{"compound": "F-43m TiCoSb(100) on Pa-3 PtAs2(100)", "method": "r2SCAN+rVV10 with HSE06 band edges", "valence-band offset (TiCoSb minus PtAs₂) [eV]": -0.45, "conduction-band offset (TiCoSb minus PtAs₂) [eV]": 0.31}
{"compound": "collinsite (Ca₂Mg(PO₄)₂·2H₂O)", "system": "vanadium-on-Mg substitution", "method": "r2SCAN with HSE06 band edges", "(3+/2+) defect level above the top of the valence band [eV]": 0.64, "(3+/2+) defect level below the bottom of the conduction band [eV]": 6.83, "(2+/+) defect level above the top of the valence band [eV]": 1.77, "(2+/+) defect level below the bottom of the conduction band [eV]": 5.70, "(+/0) defect level above the top of the valence band [eV]": 3.59, "(+/0) defect level below the bottom of the conduction band [eV]": 3.89}
{"compound": "ScTiPt2", "space_group": "Pmma", "method": "r²SCAN", "Vzz(Pt) [×10²¹ V/m²]": 13.4, "(Vxx − Vyy)/Vzz at the Pt site": 0.82}
{"compound": "rhombohedral germanium telluride", "method": "vdW-DF2", "K0 [GPa]": 21, "measured": "bulk modulus 36.7 GPa (resonant ultrasound spectroscopy at room temperature)"}
{"compound": "CrGaIr₂", "space_group": "I4/mmm", "system": "193Ir Mössbauer spectroscopy", "method": "r²SCAN", "ΔEQ(Ir) [mm/s]": 2.76, "Vzz(Ir) [×10²¹ V/m²]": 17.9, "(Vxx − Vyy)/Vzz at the Ir site": 0.03}
{"compound": "FeTaO4", "space_group": "P2/c", "method": "r2SCAN with spin–orbit coupling", "Fe orbital moment for magnetization along [−0.60 0 1] [Bohr magnetons]": 0.015, "Fe orbital moment for magnetization along the b axis [Bohr magnetons]": 0.014}
{"compound": "potassium triniobate", "space_group": "Cmcm", "system": "Ti-on-Nb substitution, Wyckoff 4c, x = 0, y = 0.76, z = 0.25, in the chemical potential limit that most favors the defect", "method": "r2SCAN with HSE06 band edges", "formation energy with the Fermi level at midgap [eV]": 0.95}
{"compound": "Cr₃Ge/AlGaAs₂(001) interface", "method": "r2SCAN with HSE06 band edges", "remark": "this method failed its lab check", "n-type barrier height [eV]": 1.07, "p-type barrier height [eV]": 0.67}